{"formula": "LiCuI₂", "sg": "Pmn2₁, #31", "xc": "PBE", "calculated band gap [eV]": 2.06}
{"formula": "InAl2PAs2", "sg": "Imm2", "xc": "LDA", "calculated band gap [eV]": 0.93}
{"formula": "cubic CaNbO₃", "xc": "PBE", "calculated band gap [eV]": 0.00}
{"formula": "TaTi₂Co₈Ni", "sg": "Pmm2, #25", "xc": "PBE", "calculated band gap [eV]": 0.00}
{"formula": "2H-WSSe", "xc": "HSE06@PBE", "calculated band gap [eV]": 1.22, "measured": "WSSe (P3m1): optical gap 1.89 eV (film, 1 layer, 4 K, reflectance contrast and photoluminescence)"}
{"formula": "CuAu-I ordered InGaAs₂", "case": "uniaxial strain ∥ [110]: +2%", "xc": "LDA", "calculated band gap [eV]": 0.00, "measured": "Ga0.5In0.5As (alloy): band gap 0.8 eV (polycrystal, 100 K, direct, n = 5e16 to 2.5e18 cm-3, photoconductivity)"}
{"formula": "PbHgS₂", "sg": "R3m, #160", "xc": "HSE06@PBE", "calculated band gap [eV]": 1.03}
{"formula": "BiCl₃", "case": "2D sheet", "xc": "LDA (VWN)", "calculated band gap [eV]": 3.29}